orthorhombic Pd2YbSi (Pnma) by r²SCAN -> mean atomic volume 17.4 Å³/atom; vs experimental value: volume = 16.92 Å³/atom (298 K, diffraction)
orthorhombic ordered GaSb0.5P0.5 (Pmc21) by r²SCAN -> mean atomic volume 24.2 Å³/atom
B-V2O5 by CHGNet 0.3.0 (machine-learned potential) -> mean atomic volume 10.7 Å³/atom; vs experimental value: V2O5 (Pmmn): volume = 12.80 Å³/atom (292 K, diffraction)
Zn5SSe2Te2 (Cm) by PET-OMat-S (machine-learned potential) -> mean atomic volume 25.1 Å³/atom
orthorhombic AlCu4Ti (Cmmm) by r²SCAN -> mean atomic volume 12.7 Å³/atom
monoclinic Al3Sc2Ge2 (C2/m) by r²SCAN -> mean atomic volume 17.6 Å³/atom
rhombohedral Al2NiSr (R-3m) by MACE-MPA-0 (machine-learned potential) -> mean atomic volume 22.5 Å³/atom
orthorhombic FeTaTiHf (Fmmm) by MACE-MPA-0 (machine-learned potential) -> mean atomic volume 16.7 Å³/atom
monoclinic PdHf2Si2 (C2/m) by PET-OMat-S (machine-learned potential) -> mean atomic volume 16.7 Å³/atom
MnPdNi (P-6m2) by r²SCAN -> mean atomic volume 13.4 Å³/atom
monoclinic ordered Hg0.75Cd0.25Se0.5Te0.5 (Cm) by PET-OMat-S (machine-learned potential) -> mean atomic volume 33.6 Å³/atom
trigonal CdNa2STe (P3m1) by PBEsol -> mean atomic volume 25.7 Å³/atom